DFT results

Within PET-OMat-S (machine-learned potential), hexagonal VC2 in P6/mmm, hexagonal (on the lattice of VB2) (remark: without LO-TO splitting) is found to have a top zone-centre optical mode of 387 cm⁻¹.
H-phase Ti2AlC was studied in r²SCAN, where its average volume per atom equals 14 Å^3/atom.
Within GGA-PBEsol, cubic TiNbMoRu in F-43m, cubic (remark: without LO-TO splitting) is found to have a top zone-centre optical mode of 267 cm⁻¹.
Within r²SCAN, trigonal lead metaniobate in P-31m, trigonal is found to have a harmonic average of the effective mass of holes over crystal directions of 0.670 m0.
Within GGA-PBEsol, rock-salt hafnium carbide in Fm-3m, cubic (at 16 GPa) is found to have a length of lattice vector a of 4.519 angstrom, a crystallographic density Dx of 13.71 g/cm³, a mean nearest-neighbour distance of 2.260 angstrom, a shortest C nearest-neighbour distance of 2.260 angstrom, a maximum distance from C to its first-shell neighbors of 2.260 angstrom and a ΔV/V of -5.598 %. When HfC (B1, Fm-3m) at ambient pressure is measured, a = 4.628 Å. When HfC (Fm-3m) at ambient pressure is measured, the density is 12.7 g/cm³ (ceramic, 298 K).
trigonal CaZn2P2 in P-3m1, trigonal (-3% uniaxial strain along [0001]) was studied in r²SCAN, where its average volume per atom equals 19 Å^3/atom. Experimentally, unstrained CaZn2P2 (P-3m1) has a volume of 19.31 Å³/atom (diffraction).
CrB-type vanadium monoboride was studied in revPBE, where its DOS near EF (about ±0.2 eV) equals 0.291 states/eV per atom and its average band velocity magnitude at EF equals 4.019 10⁵ m/s.
Within GGA-PBEsol, trigonal CaCd2As2 in P-3m1, trigonal (remark: without LO-TO splitting) is found to have a top zone-centre optical mode of 186 cm⁻¹.
Within EAM (force field), L10 PdAu in P4/mmm, tetragonal is found to have an enthalpy of mixing ΔH_mix with respect to pure Fm-3m palladium and Fm-3m gold of -38.91 meV per atom.
Within PBE0, alpha-alane (aluminum hydride) (+2% biaxial strain in the (10-10) plane, other dimensions held) is found to have a computed min. direct gap of 4.167 eV. As measured, unstrained AlH3 (R-3c) has an optical gap of 3.72 eV (powder, UV-vis diffuse reflectance absorption edge).
tetragonal lead titanate in P4mm, tetragonal (+2.25% biaxial strain in the (001) plane) was studied in GW (G0W0 from PBEsol), where its computed min. direct gap equals 3.511 eV.
Within SCAN, orthorhombic TiRu2 in Cmmm, orthorhombic is found to have a DOS near EF (about ±0.2 eV) of 1.103 states/eV per atom.
Within LDA, tetragonal NiCu2Ag in P4/mmm, tetragonal is found to have a formation energy of 0.1 eV/atom.
Within GGA-PBEsol, beta-cristobalite SiO2 in I-42d is found to have a polycrystalline shear wave velocity of 3.650 km/s and a Debye temperature ΘD from the average sound velocity of 478.6 K. In the lab, SiO2 (amorphous) shows a Debye temperature of 492 K (low-temperature limit). In the lab, SiO2 (amorphous, vitreous silica) shows a transverse speed of sound of 3750 m/s (ultrasonics).
A15 Mo3Ge was studied in r²SCAN, where its formation energy equals -0.2 eV/atom. When Mo3Ge (Pm-3n) is measured, the formation enthalpy is -21 kJ/mol.
Within HSE, tetragonal ScGaAl2N4 in P-42m, tetragonal (+3.6% biaxial strain in the (001) plane) is found to have a computed VBM–CBM gap of 4.1 eV.
tetragonal LaRuGa in P4/nmm, tetragonal (on the lattice of LaRuSi) was studied in GGA-PBEsol, where its DOS near EF (about ±0.2 eV) equals 0.865 states/eV per atom, its free-carrier plasma energy averaged over all directions equals 3.434 eV, its bare in-plane plasma frequency ωp,ab equals 3.498 eV, its c-axis unscreened plasma energy equals 3.302 eV, its directionally averaged resistivity–mean free path product equals 14.45 10⁻¹⁶ Ω m² and its product of resistivity and electron mean free path in the ab plane equals 13.67 10⁻¹⁶ Ω m².
Within GGA-PBEsol, β-brass (ZnCu) in Pm-3m, cubic (remark: doubtful) is found to have an electrical resistivity at 300 K of 4 uOhm cm. Measurements on ZnCu (Pm-3m) find a resistivity of 6 μΩ cm (298 K).
Cu3Au-type NbIr3 was studied in LDA, where its DOS near EF (about ±0.2 eV) equals 0.394 states/eV per atom and its average band velocity magnitude at EF equals 6.153 10⁵ m/s.
Within GGA-PBEsol, antifluorite Mg2Sn in Fm-3m (at 2 GPa) is found to have a lowest ω_opt(Γ) (< 0 if imaginary) of 205.2 cm⁻¹.
CaGaSnH in P3m1 was studied in GGA-PBEsol, where its length of lattice vector a equals 4.330 angstrom, its length of lattice vector c equals 4.828 angstrom, its crystallographic density Dx equals 4.862 g/cm³, its mean nearest-neighbour distance equals 2.142 angstrom and its mean separation ⟨d⟩ between tin and its 3 closest neighbors equals 2.631 angstrom. In the lab, it shows a = 4.385, c = 4.968 Å (diffraction).
Within GGA-PBEsol, tetragonal Mg3ZnO4 in P4/mmm, tetragonal is found to have a K0 of 165 GPa.
cubic mercuric fluoride in Fm-3m, cubic (-2.4% uniaxial strain along [111]) was studied in r²SCAN, where its strain energy Es equals 0.904 meV per atom and its σ (uniaxial, tension positive) equals -0.822 GPa.
Within GGA-PBEsol, rhombohedral germanium monosulfide in R3m, rhombohedral (remark: without LO-TO splitting) is found to have a top zone-centre optical mode of 149 cm⁻¹.
Within LDA, tetragonal MgZn2O3 in I-4m2, tetragonal (+2% biaxial strain in the (100) plane) is found to have a strain energy Es of 6.821 meV per atom and a ⟨σ∥⟩ (tension positive) of 4.630 GPa.
beta-sodium azide (+1% uniaxial strain along [0001]) was studied in r²SCAN (remark: doubtful), where its conduction-band effective mass equals 1.46 m0.
Within LDA, trigonal GaCuS2 in P3m1, trigonal is found to have an average volume per atom of 16 Å^3/atom. In the lab, GaCuS2 (I-42d) shows a volume of 18.72 Å³/atom (diffraction).
Within GGA-PBEsol, CsCl-type CaHg is found to have a DOS near EF (about ±0.2 eV) of 0.588 states/eV per atom, an average band velocity magnitude at EF of 7.589 10⁵ m/s, a G_VRH of 23.79 GPa, a polycrystalline Young's modulus (Hill) of 60.19 GPa, an elastic stiffness coefficient c11 of 63.83 GPa and an elastic stiffness coefficient c12 of 32.10 GPa.
tetragonal GaIn2As2Sb in I-4m2, tetragonal was studied in r²SCAN, where its formation energy equals -0.3 eV/atom.
cubic thallium in Im-3m, cubic was studied in LDA, where its DOS near EF (about ±0.2 eV) equals 0.433 states/eV per atom, its average band velocity magnitude at EF equals 13.02 10⁵ m/s, its G_VRH equals 8.10 GPa, its polycrystalline Young's modulus (Hill) equals 22.89 GPa, its elastic stiffness coefficient c11 equals 48.30 GPa and its elastic stiffness coefficient c12 equals 41.51 GPa. In experiments on it, the C11 is 43 GPa (at 523 K, by inelastic neutron scattering) and the C12 is 39 GPa (at 523 K, by inelastic neutron scattering). In experiments on Tl (P63/mmc), the shear modulus is 2.71 GPa and the Young's modulus is 15.3 GPa (single crystal, Hill average of measured single-crystal constants).
Within r²SCAN, rhombohedral BaTiO3 in R3m (+3% uniaxial strain along [0001]) is found to have a conduction-band effective mass of 1.20 m0. Measurements on unstrained BaTiO3 (P4mm) find an electron mass of 6.5 m_e.
trigonal BAlP2 in P3m1, trigonal was studied in RPBE, where its lowest ω_opt(Γ) (< 0 if imaginary) equals 132.7 cm⁻¹.